Calculated properties

Crystal; Symmetry; System; experiment; Theory; Remark; Result
MgSc3Ru2; P4/mmm; -; -; PBEsol+DMFT; -; "largest long-lived d-shell local moment in the paramagnetic state 0.066 μ_B; max. instantaneous d moment 1.432 μ_B; quasiparticle mass enhancement 1.031"
Al2PSb; Fdd2; -; -; r²SCAN; -; hole conductivity effective mass (directional harmonic mean) 0.334 m_0
Nb2Ru; -; (001) film, about 10 Å thick, with V for the outermost Nb; -; DFT-LDA; -; workfunction 3.98 eV
Sc3PdGa2; -; film, in (101) orientation,, roughly 9 Å in thickness, a {310} face of the cubic parent, outermost gallium substituted with aluminum; -; GGA-PBEsol; -; "avg. NN distance rNN 2.781 Å; vertical distance between the top and bottom atoms 8.338 Å; separation between a replacement atom and the closest atom in the rest of the thin film 2.869 Å"
Mg2MnI6; -; neutral Mg vacancy in a sheet, 36-atom cell; -; optPBE-vdW; -; "total magnetization of the cell 18 μ_B; largest on-site spin moment 4.308 μ_B"
zeta-Cu10Sn3; P6_3/m; copper-site gold (Au(Cu)) (site 2 of 4), 1 of 20 replaced; -; r2SCAN+rVV10; -; ΔE_sub 0.04 eV
RhAl4Ge(1 1 0) surface; I4_1/amd; 8.4 Å thick; -; DFT-LDA; -; workfunction 4.51 eV
Mg4Zn3; P6_3/m; -; -; HSE; -; DOS within ~0.4 eV of EF 0.264 states/eV per atom
Zr6InAl; Pm-3; aluminum-site gallium (Ga(Al)), 1 of 4 replaced; -; HSE; -; ΔE_sub -0.24 eV
Y2SnC(10-10) surface; P6_3/mmc; 9.3 Å thick; -; GGA-PBEsol; -; DOS within ~0.2 eV of EF 0.443 states/eV per atom
Sr2NiMoO6; Fm-3m; -; Sr2NiMoO6 (I4/m): ordered moment 1.88 μB (for Ni, at 20 K, by neutron diffraction, on a powder); GGA-PBEsol; -; "Hill shear modulus 77.35 GPa; VRH-averaged elastic modulus E 199.7 GPa; C11 261.2 GPa; C12 107.8 GPa; C44 77.80 GPa; largest on-site spin moment 1.554 μ_B"
Ca2AgN; Cmcm; neutral boron in an interstitial position (B(i)), 32-atom supercell, referenced to the pure elements; -; r2SCAN+SOC; doubtful: it includes the strain energy of another functional's geometry; formation enthalpy 0.41 eV
Sr5Bi2O2; P4/mmm; Sc substituting for Sr (12-fold site), 1 in 20; -; r2SCAN+rVV10; doubtful: the moment doesn't fit the electron count, so bands are partly filled on this k-mesh; "total magnetization of the cell 0.750 μ_B; largest on-site spin moment 0.239 μ_B"
Ga3AlSe3S; P3m1; -; -; r2SCAN+D3(BJ); -; "lattice parameter a 3.707 Å; lattice parameter c 32.04 Å"
ThCuPO; P4/nmm; -; -; SevenNet-l3i5 (machine-learned potential); -; mean atomic volume 15.8 Å^3/atom
Co3AgCu2; P3m1; -; -; EAM (force field); -; bulk modulus 140 GPa
MgV2Cl6; C2/m; -; -; SCAN+rVV10; "not the ground state; doubtful"; effective mass of electrons 1.26 m_0
Na3MoCl6; P-31c; -; -; BEEF-vdW; -; largest on-site spin moment 2.496 μ_B
Ag7Cu; I4/mmm; neutral Cu-on-Ag antisite (next to 8 Ag and 4 Cu), 32-atom cell, Ag-rich; -; PET-OMat-S (machine-learned potential); -; formation enthalpy -0.10 eV
HfNb4C3; P6_3/mmc; -; -; rev-vdW-DF2; doubtful: it includes the strain energy of another functional's geometry; ΔHf -0.54 eV per atom
Au4Ag3In2(0 0 1) surface; C2/m; 8.4 Å thick; -; rev-vdW-DF2; doubtful: it includes the strain energy of another functional's geometry; surface energy 1.11 J m⁻²
Ti4Sn2CP; P-3m1; carbon-site nitrogen (N(C)), 1 of 4 replaced; -; TM; doubtful: it includes the strain energy of another functional's geometry; ΔE_sub -1.44 eV
mitrofanovite Pt3Te4; R-3m; Rh substituting for Pt (next to 3 Pt and 3 Te), 16.7% Rh; -; r²SCAN; -; "lattice parameter a 4.004 Å; avg. dopant–NN distance (6 neighbors) 2.658 Å; atomic volume change ΔΩ/Ω0 -0.242 %"
ScPtNiSn; F-43m; -; -; r2SCAN+rVV10; -; DOS within ~0.4 eV of EF 0.567 states/eV per atom